When Ti5Sn3 in P63/mcm is calculated with SOGGA, the V/N is 18.4 Å³/atom. In the lab, it shows a volume of 19.13 Å³/atom (diffraction). When trigonal Ba3FeTa2O9 in P-3m1 is calculated with optB88-vdW, the magnetic moment is 0.27 μ_B/atom. When orthorhombic Fe2NiIrGe8 in Immm is calculated with SevenNet-l3i5 (machine-learned potential), the V/N is 18.0 Å³/atom. We ran r²SCAN+D3(BJ) on monoclinic In3GaTeSe2S in Pm and found that its V/N is 29.2 Å³/atom. We ran DFT (r2SCAN) on Au2InSeS2 in Cc and found that its density ρ is 7.645 g/cc, its average nearest-neighbor distance is 2.412 Å, its lattice constant a is 8.421 Å, its unit-cell parameter b is 11.37 Å, its c-axis lattice parameter is 7.151 Å and its β (conventional cell) is 124.2 degrees. We ran DFT (r2SCAN) on Nb3GeO6 in P6322 and found that its formation energy from the elements is -2.29 eV atom⁻¹. We ran PBEsol+U on defect chalcopyrite MnGa2Se4 (spins up-up-down-down) and found that its magnetic moment is 0.00 μ_B/atom. We ran DFT (PBEsol) on tetragonal GeSb2Te4 in I-4m2 and found that its V/N is 30.5 Å³/atom.